Simulation summary

1. Hf3Ge3N8 [R3, no. 146]: PET-OMat-S (machine-learned potential) (remark: without LO-TO splitting) highest-frequency Γ mode without LO–TO splitting 810 cm^-1
2. HfW2N3 [P-3m1, no. 164]: GGA-PBEsol ρ_calc 15.62 g/cm³, mean nearest-neighbour (NN) spacing 2.161 Å, length of lattice vector a 3.053 Å, lattice constant c 7.746 Å, ⟨d_NN⟩ (W site, 6-fold coordination) 2.187 Å
3. LiCr3O8 [Pnnm, no. 58], -1% uniaxial strain along [001]: r²SCAN0 (remark: not the ground state) largest single-site spin moment (m_max) 2.429 Bohr magnetons
4. ZnAl2 [P-3m1]: GGA-PBEsol mean density of states in a window of roughly ±0.2 eV centred on E_F 0.345 states/eV per atom, average band velocity magnitude at E_F 12.85 10⁵ m/s
5. Al2MnAg [P4/mmm]: GGA-PBE net magnetization 0.50 μB/atom
6. GdCoAgB2 [I-4m2, no. 119], at 16 GPa: rSCAN mean density of states in a window of roughly ±0.2 eV centred on E_F 0.536 states/eV per atom, spin polarization near the Fermi level 4.19 %, largest single-site spin moment (m_max) 6.816 Bohr magnetons
7. Ba3HfTi2O9 [Pmm2, no. 25], -0.8% uniaxial strain along [010]: SevenNet-0 (machine-learned potential) energy relative to the unstrained structure 0.597 meV/atom, uniaxial stress (tension positive) -1.716 GPa
8. Sn2S3Se [P3m1]: r²SCAN+D3(BJ) ρ_calc 4.869 g/cm³, mean nearest-neighbour (NN) spacing 2.639 Å, length of lattice vector a 3.617 Å, lattice constant c 12.42 Å, ⟨d_NN⟩ (Sn site, 6-fold coordination) 2.648 Å
9. SnHfS2Se2 [P3m1]: PBE+D3(BJ) VRH shear modulus G 21.97 GPa, E_VRH 54.59 GPa, elastic modulus C11 121.3 GPa, elastic modulus C12 28.10 GPa, elastic modulus C13 10.19 GPa
10. Pb2ZrTiO6 [P4/mmm, no. 123]: GGA-PBEsol volume 13.1 Å3/atom
11. Fe2AgCo [Cmmm, no. 65]: GGA-PBE calculated energy gap 0.00 eV
12. GeSi3O8 [C2/m, no. 12]: PBE+D3(BJ) calculated minimum direct energy gap 3.899 eV
13. W3MoS6Te2 [Pm, no. 6], +0.75% biaxial strain in the (001) plane: r²SCAN+D3(BJ) longest Mo–neighbour distance in the first coordination sphere 2.705 Å, ε_zz (z normal to the (001) plane) -0.322 %
14. HfNb2CN2 [P3m1, no. 156]: MACE-MPA-0 (machine-learned potential) frequency of the lowest Γ-point optical mode (negative values denote imaginary frequencies) 81.80 cm^-1
15. Hf2Si3C3Sn2 [R3m]: GGA-PBEsol (remark: doubtful: it includes the strain energy of another functional's geometry) formation energy 0.28 eV atom⁻¹
16. A15 Mo3Ga, at 1.5 GPa: GGA-PBEsol volume 14.7 Å3/atom; vs experiment: Mo3Ga (Pm-3n) at ambient pressure: volume 15.05 Å³/atom (45 K, diffraction)